First-principles data

r2SCAN predicts that CoNiSi4 [P4/mmm, #123] (remark: without LO-TO splitting) has a highest optical phonon frequency at Γ of 438 cm-1. PBEsol predicts that AlNbC2 [P6_3mc, #186] (remark: without LO-TO splitting) has a highest optical phonon frequency at Γ of 781 cm-1. PBEsol gives ReO3-type WO3 ((110) in-plane biaxial strain of -1%) (remark: without LO-TO splitting) a highest optical phonon frequency at Γ of 635 cm-1. PET-OMat-S (machine-learned potential) predicts that Fe3Co2O5 [R-3m, #166] (remark: doubtful: it relaxed to a cell whose proportions differ from the given one's by over 8%; without LO-TO splitting) has a highest optical phonon frequency at Γ of 523 cm-1. PET-MAD-S 1.6 (machine-learned potential) predicts that Hf4C3Si [P6_3/mmc, #194] (remark: without LO-TO splitting) has a highest optical phonon frequency at Γ of 650 cm-1. PBEsol predicts that Ga4P2AsSb [P-42m, #111] (remark: without LO-TO splitting) has a highest optical phonon frequency at Γ of 331 cm-1. PET-OMAD-S (machine-learned potential) gives B3NP2 [P3m1] (remark: without LO-TO splitting) a highest optical phonon frequency at Γ of 978 cm-1. MACE-MPA-0 (machine-learned potential) gives HfSi6C4Ge3 [R3m] (remark: without LO-TO splitting) a highest optical phonon frequency at Γ of 800 cm-1. EAM (force field) predicts that TiCoCu [Imma, #74] (remark: without LO-TO splitting) has a highest optical phonon frequency at Γ of 395 cm-1. LDA predicts that SnGeO4 [Cmmm, #65] (+1.6% uniaxial strain parallel to [100]) (remark: without LO-TO splitting) has a highest optical phonon frequency at Γ of 793 cm-1. LDA gives B2 CaTl (remark: without LO-TO splitting) a highest optical phonon frequency at Γ of 139 cm-1. PET-OMat-S+D3(BJ) (machine-learned potential) predicts that Sb2Te3 [R-3m, #166] ((0001) in-plane biaxial strain of +1%) (remark: without LO-TO splitting) has a highest optical phonon frequency at Γ of 156 cm-1. As measured, unstrained Sb2Te3 (rhombohedral, R-3m) has a highest zone-centre phonon of 165 cm⁻¹ (Raman spectroscopy). MACE-MPA-0 (machine-learned potential) gives TaZrSi2 [R-3m, #166] (+2% equibiaxial strain in (0001), other strain components zero) (remark: without LO-TO splitting) a highest optical phonon frequency at Γ of 324 cm-1. PET-OMat-S (machine-learned potential) predicts that Bi2RuFeO6 [R3, #146] (remark: without LO-TO splitting) has a highest optical phonon frequency at Γ of 609 cm-1. r²SCAN+D3(BJ) predicts that In3PSb2 [Imm2] (remark: without LO-TO splitting) has a highest optical phonon frequency at Γ of 309 cm-1. AM05 predicts that Cd3GaN [Pm-3m, #221] (remark: without LO-TO splitting) has a highest optical phonon frequency at Γ of 378 cm-1. MACE-MPA-0 (machine-learned potential) predicts that SrFe2PbO6 [P4/mmm] (remark: without LO-TO splitting) has a highest optical phonon frequency at Γ of 453 cm-1. MACE-MPA-0 (machine-learned potential) gives ZrSnSi2O8 [Pm] (remark: without LO-TO splitting) a highest optical phonon frequency at Γ of 850 cm-1. PET-OMat-S (machine-learned potential) predicts that NbMoN2 [P-3m1, #164] (remark: without LO-TO splitting) has a highest optical phonon frequency at Γ of 506 cm-1. PBEsol gives MgZn3Se4 [R3m, #160] (remark: without LO-TO splitting) a highest optical phonon frequency at Γ of 317 cm-1. PBEsol predicts that BeCdZnSe3 [P3m1, #156] (remark: without LO-TO splitting) has a highest optical phonon frequency at Γ of 519 cm-1. PBEsol gives chalcopyrite AgGaSe2 [I-42d, #122] ((001) in-plane biaxial strain of -1.2%) (remark: without LO-TO splitting) a highest optical phonon frequency at Γ of 240 cm-1. In the lab, unstrained AgGaSe2 (I-42d) shows a highest zone-centre phonon of 252.1 cm⁻¹ (polarised infrared spectroscopy). PET-OMat-S (machine-learned potential) gives Hf4CN2 [I-4m2, #119] (remark: without LO-TO splitting) a highest optical phonon frequency at Γ of 583 cm-1. PET-OMat-S (machine-learned potential) gives PdCuCoSn [Pmm2, #25] (remark: without LO-TO splitting) a highest optical phonon frequency at Γ of 216 cm-1.